Q: What does PET-OMAD-S (machine-learned potential) give for La3PSe2 (space group C2/m)?
A: The volume is 27 Å³/atom.

Q: What does MS2 give for RuNbAs (space group F-43m)?
A: The volume is 17 Å³/atom.

Q: What does vdW-DF give for Pt2TiHfCa (space group I-4m2)?
A: The volume is 22 Å³/atom.

Task: estimate the DFT-PBEsol result for Ga7P5Sb2 (space group R3m).
Answer: volume 22 Å³/atom

Task: estimate the DFT-r2SCAN result for Al2GaNAs2 (space group Cm).
Answer: volume 19 Å³/atom

Q: What does DFT-PBEsol give for chalcopyrite SnCdAs2 (-1.5% biaxial strain parallel to (100))?
A: The volume is 28 Å³/atom.

Q: What does HSE06+D3 give for CaN2Cl2 (space group C2/m) (+2.4% biaxial strain parallel to (001))?
A: The volume is 27 Å³/atom.

Task: estimate the HISS result for RhIrSrSe6 (space group P312).
Answer: volume 23 Å³/atom

Q: What does r²SCAN+rVV10 give for 2H-MoTe2 (space group P6_3/mmc) ([1-100] axis strained uniaxially by +0.75%)?
A: The volume is 26 Å³/atom.
In experiments on unstrained MoTe2 (P63/mmc), the volume is 24.96 Å³/atom (diffraction).

Q: What does OFR2 give for ZrAgSn (space group I4mm)?
A: The volume is 21 Å³/atom.

Task: estimate the DFT-PBEsol result for Hf5ZrC (space group Cm).
Answer: volume 20 Å³/atom

Q: What does PET-OMat-S (machine-learned potential) give for V2TaSiC4 (space group P3m1) (-1% biaxial strain parallel to (10-10))?
A: The volume is 12 Å³/atom.

Q: What does DFT-r2SCAN give for In4PN2Sb (space group Pm)?
A: The volume is 22 Å³/atom.

Q: What does r²SCAN+D3(BJ) give for BeRbCl3 (space group Cmc2_1)?
A: The volume is 26 Å³/atom.

Task: estimate the GFN1-xTB (tight binding) result for NbTiSe4 (space group P2/m) (remark: doubtful: it relaxed to a cell whose proportions differ from the given one's by over 8%).
Answer: volume 18 Å³/atom

Task: estimate the HISS result for NiAg2In (space group I4/mmm).
Answer: volume 16 Å³/atom

Task: estimate the r²SCAN+D3(BJ) result for ordered AuIn0.5Ga0.5Te2 (space group P1).
Answer: volume 31 Å³/atom

Q: What does PET-OMat-S (machine-learned potential) give for Pd3VSe4 (space group P-43m)?
A: The volume is 26 Å³/atom.

Q: What does DFT-PBEsol give for MoAl2 (space group Cmmm)?
A: The volume is 15 Å³/atom.

Task: estimate the TM result for Al3ZnSr3Si2 (space group P-62m).
Answer: volume 22 Å³/atom

Task: estimate the DFT-r2SCAN result for Pd2MgCa2 (space group Immm) (+2.4% biaxial strain parallel to (001)).
Answer: volume 23 Å³/atom

Task: estimate the MACE-MPA-0 (machine-learned potential) result for AuCl (space group I41/amd) (+3% biaxial strain in the (001) plane).
Answer: volume 30 Å³/atom

Q: What does DFT-r2SCAN give for ordered Mg0.2Hg0.6Zn0.2Te (space group R3m)?
A: The volume is 34 Å³/atom.

Q: What does CHGNet 0.3.0 (machine-learned potential) give for Ti6O (space group P-31m) ([11-20] axis strained uniaxially by +2%)?
A: The volume is 16 Å³/atom.
In the lab, unstrained Ti6O (P-31m) shows a volume of 15.43 Å³/atom (diffraction).